Computed values

HfSnMoTe6 (space group P1, no. 1) by r2SCAN+rVV10 -> energy of formation -0.5 eV per atom
Ba3Ni2O5 (space group Cmme, no. 67) by r2SCAN+U -> density 5.91 g/cm³, energy above competing phases 68 meV/atom
K8MnGa4Al3O16(OH)4 (space group P1, no. 1) by r²SCAN -> density 3.09 g/cm³, energy above competing phases 33 meV/atom, cohesive energy 4.48 eV/atom
Sr2AlIrS5 (space group Pnma, no. 62) by r²SCAN -> volume 22 Å³ per atom
Ti2Sn (space group P63/mmc, no. 194) by r²SCAN -> density 6.52 g/cm³, cohesive energy 4.58 eV/atom, states at Fermi level 0.258 per eV per atom
Li2Cr3Si3 (space group P63/mcm, no. 193) by r²SCAN -> energy of formation -0.1 eV per atom
MnSc2S4 (space group Imma) by r²SCAN -> bulk modulus 77 GPa
Co2NbTe6 (space group P63/mmc, no. 194) by r²SCAN (remark: the magnetic order is undecided) -> net moment 0.1 μB per atom
LiCo2Ga (space group I4/mmm, no. 139) by r²SCAN (remark: the magnetic order is undecided) -> net moment 0.7 μB per atom
Gd3RuO7 (space group Cmc21, no. 36) by HSE -> calculated band gap 2.2 eV
(NO2)Cu2F5 (space group C2/c, no. 15) by r2SCAN+rVV10 -> calculated band gap 1.2 eV
In2SiTe5 (space group P21, no. 4) by r2SCAN+rVV10 -> net moment 0.0 μB per atom
Sr3WTe5 (space group P-1, no. 2) by r²SCAN -> volume 35 Å³ per atom
Cu2RuS3 (space group Pc, no. 7) by r2SCAN+rVV10 -> volume 15 Å³ per atom
ScTaON2 (space group C2/m, no. 12) by r²SCAN -> net moment 0.0 μB per atom
Au2AgGa (space group P-4m2) by r²SCAN -> density 13.28 g/cm³, energy above competing phases 34 meV/atom, cohesive energy 3.25 eV/atom, states at Fermi level 0.26 per eV per atom
ScTaN2 (space group P63/mmc) by G₀W₀@HSE06 with spin-orbit coupling -> inversion energy by G0W0 (negative if inverted) 0.34 eV, margin of the class by G0W0 0.34 eV, lasting inversion energy by G0W0 0.34 eV
BiScO2 (space group R-3m, no. 166) by r2SCAN+rVV10 -> density 7.98 g/cm³, energy above competing phases 339 meV/atom, cohesive energy 5.50 eV/atom, states at Fermi level 0.24 per eV per atom
Gd2SnO5 (space group Cm) by r2SCAN+rVV10 (remark: the magnetic order is undecided) -> largest atomic moment 6.85 μB, magnetisation 0.19 T, lead of parallel spins over the best other order -3 meV per magnetic atom
Ba3Mo2As4 (space group Cmmm, no. 65) by r²SCAN -> density 5.68 g/cm³, energy above competing phases 70 meV/atom, cohesive energy 4.11 eV/atom, states at Fermi level 0.29 per eV per atom
NbSiO4 (space group P1, no. 1) by r²SCAN -> volume 14 Å³ per atom
Fe2Co3 (space group R-3m) by r²SCAN -> energy of formation -0.1 eV per atom
Ag2GeS3 (space group Cmc21, no. 36) by r²SCAN -> volume 22 Å³ per atom [measured: volume 22.06 Å³/atom (diffraction)]
Sr4SnO5 (space group P21/c, no. 14) by r²SCAN -> density 5.03 g/cm³, energy above competing phases 45 meV/atom, cohesive energy 5.13 eV/atom